First-principles data

[DFT-r2SCAN] La2 O9 W2 (P2₁/c, no. 14): E_form = -3.04 eV atom⁻¹ [experiment: La2 O9 W2 (P-1): formation enthalpy = -2.955 eV/atom]
[AMSET without the carriers' screening of phonons (r²SCAN's bands fitted to HSE06's, with spin-orbit coupling)] CuPt-ordered GaAlAs2 (R3m): Fröhlich scattering fraction for holes in the impurity-free crystal at 600 K = 88 %, p-type power factor anisotropy at 600 K (AMSET, best-axis peak over worst-axis value at the same doping) = 1.1, doping-optimised p-type AMSET power factor along the most favourable axis at 600 K = 31.9 μW/(cm K²), AMSET-predicted p-type electrical conductivity at a carrier density of 10¹⁹ cm⁻³ and T = 600 K = 90 S/cm, hole mobility at p = 10¹⁹ cm⁻³ and 600 K (AMSET) = 56 cm²/(V s)
[DFT-r2SCAN] HfZr3S6 (C2/m): magnetic moment per atom = 0.00 μB/atom
[r²SCAN+rVV10] Sc3Ag4Zn2 (Cccm), (132) surface: γ_surf = 1.37 J m-2
[DFT-r2SCAN] In3 Pd2 (101̄0) (P3̄m1, no. 164): workfunction = 4.32 eV
[DFT-r2SCAN] Ag2 Ca1 Mg4 (P4₂/mnm, no. 136): λ⟨ω²⟩ (r2SCAN, with any SOC correction) = 85 meV², ω_log (r2SCAN, with any SOC correction) = 12.1 meV
[linear response in PBEsol] N4 Y1 Zr4 (C2/m, no. 12): electron-phonon coupling strength = 0.52
[DFT-r2SCAN] AlSiP3 (Pnma), (012) surface (remark: may be polar): γ_surf = 0.88 J m-2
[DFT-r2SCAN] NaCl-type yttrium monoselenide (100): γ_surf = 0.47 J m-2
[DFT-r2SCAN] 1T-palladium ditelluride: phonon-limited resistivity at room temperature along the most conductive direction (r2SCAN) = 22.05 uOhm cm, maximum-to-minimum directional resistivity ratio from the r²SCAN functional = 1.20, r2SCAN electron-phonon resistivity at 77 K in the Ziman approximation = 4.82 uOhm cm, temperature coefficient of resistivity (TCR) due to electron-phonon scattering at room temperature, calculated with r2SCAN = 0.345 % per K, τ_Drude (300 K, r2SCAN) = 7.3 fs, plasma energy ħω_p (r2SCAN) = 5.35 eV [experiment: plasma energy = 4.5 eV (in the basal plane, 10 K, infrared reflectivity)]
[DFT-r2SCAN] Co1 Ni1 Y1 (Imma, no. 74): volumetric mass density = 7.45 g cm⁻³, energy above the convex hull of competing phases = 60 meV/atom, atomisation energy per atom = 4.69 eV atom⁻¹, electronic DOS g(E_F) = 0.72 per eV per atom
[r²SCAN+rVV10] Ga1 Y2 (001) (Pnma, no. 62): workfunction = 3.16 eV
[DD-RSH-CAM with spin-orbit coupling] La1 S6 Y3 (R3̄, no. 148): calculated minimum direct energy gap less the fundamental gap with the dielectric-dependent range-separated hybrid DD-RSH-CAM = 0.00 eV
[DFT-r2SCAN] Mo7 Tc1 (113) (P4/mmm, no. 123): γ_surf = 3.17 J m-2
[DFT-r2SCAN] BaCuGe (P-6m2), (11-22) surface: workfunction = 2.97 eV
[DFT-r2SCAN] Bi1 O1 Sc2 (P4/nmm, no. 129): magnetic moment per atom = 0.00 μB/atom
[r²SCAN+rVV10] β-Ti₃Au (321): γ_surf = 2.43 J m-2
[r²SCAN+D4, from the Fermi surface] Bi3 Ir1 (Pnma, no. 62): average plasma frequency ω_p = 2.84 eV
[DFT-r2SCAN] Pt1 Y4 Zn1 (F4̄3m, no. 216): volumetric mass density = 6.62 g cm⁻³, energy above the convex hull of competing phases = 26 meV/atom, atomisation energy per atom = 4.55 eV atom⁻¹, electronic DOS g(E_F) = 0.80 per eV per atom
[DD-r²SCANH with spin-orbit coupling] magnesium zirconate (R3c, no. 161): calculated E_gap = 7.60 eV
[r²SCAN+U] La1 Mo1 O3 (Pnma, no. 62), temperature: 300, grain: 50: r2SCAN+U BTE 4ph share of heat-carrying phonon scattering at room temperature = 8.0 %, MFP above which phonons contribute half of κ_L at room temperature from the Boltzmann transport equation with r²SCAN+U = 41.3 nm, fraction of bulk lattice thermal conductivity retained at a grain size of 50 nm (300 K, r2SCAN+U) = 57.7 %
[Boltzmann equation in r²SCAN, with Sn's mass set to 300] O4 Sn2 Ti1 (P4₂/mbc, no. 135), temperature: 300, grain: 20, mass of: Sn, mass: 300.0: off-diagonal share of the phonon thermal conductivity at room temperature from r2SCAN Boltzmann transport with one atomic species assigned a different mass = 15.90 %, Γ_4ph/Γ_total of heat-carrying phonons at room temperature (r2SCAN, BTE, mass of one element changed) = 12.8 %, Λ_50 at room temperature (phonon BTE, r2SCAN, mass of one element changed) = 21.7 nm, a-axis lattice thermal conductivity κ_lat at room temperature with mass substitution on one element (r2SCAN, phonon BTE) = 1.77 W/mK, b-axis lattice thermal conductivity at room temperature (BTE, r2SCAN) with the atomic mass of one element changed = 1.77 W/mK, κ_ph ∥ c (300 K, phonon BTE, DFT-r2SCAN, modified mass for one element) = 5.71 W/mK
[DFT-r2SCAN] Ni3 Ta4 (P6/mmm, no. 191): degree of current spin polarization (negative when minority-spin dominated) = 0.00 %, minimum directional plasma frequency = 3.65 eV, ω_p (maximum over directions) = 5.78 eV, electron mean free path–resistivity product λρ_0 = 9.4 10⁻¹⁶ Ω m², resistivity–mean free path product along the most favorable axis = 5.9 10⁻¹⁶ Ω m², ρλ along the worst axis = 13.4 10⁻¹⁶ Ω m²
[AMSET without the carriers' screening of phonons (r²SCAN's bands fitted to HSE06's, with spin-orbit coupling)] In1 S6 Sc3 (C2/c, no. 15), temperature: 900, bands: hse06, carriers: holes, doping: 19: AMSET-calculated hole mobility μ_h at 900 K = 3 cm²/(V s), μ_h (AMSET, 900 K, second-best axis) = 2 cm²/(V s), Fröhlich scattering fraction for holes in the impurity-free crystal at 900 K = 97 %, inverse hole lifetime due to polar phonons in the impurity-free crystal at 900 K = 489.4 per ps, hole mobility at p = 10¹⁹ cm⁻³ and 900 K (AMSET) = 2 cm²/(V s), AMSET-predicted p-type electrical conductivity at a carrier density of 10¹⁹ cm⁻³ and T = 900 K = 4 S/cm
[r²SCAN+rVV10] Cu2 O7 Sr4 (100) (P2₁/c, no. 14): γ_surf = 0.81 J m-2
[DFT-r2SCAN] NiAs-type chromium antimonide: average volume per atom = 20.9 Å^3/atom [experiment: volume = 19.88 Å³/atom (diffraction)]
[DFT-HSE06] cubic potassium hexachlorotellurate: calculated E_gap = 3.11 eV
[r²SCAN+rVV10] La5Se4Br (R-3m): E_form = -2.11 eV atom⁻¹
[DFT-r2SCAN] FeSn2 (I4/mcm): average volume per atom = 19.3 Å^3/atom [experiment: volume = 18.92 Å³/atom (295 K, diffraction)]
[DFT-r2SCAN] Al1 Ba4 Nb1 O8 (010) (Cmmm, no. 65): γ_surf = 0.45 J m-2
[strained cells' levels (r²SCAN, without spin-orbit coupling)] Bi2 O1 S2 (P4/nmm, no. 129), temperature: 900, bands: hse06, carriers: holes, doping: 19: deformation potential constant for holes = 3.2 eV
[DFT-r2SCAN] Ir2 Si1 Zr1 (Pnma, no. 62): ρ(300 K) = 76.7 uOhm cm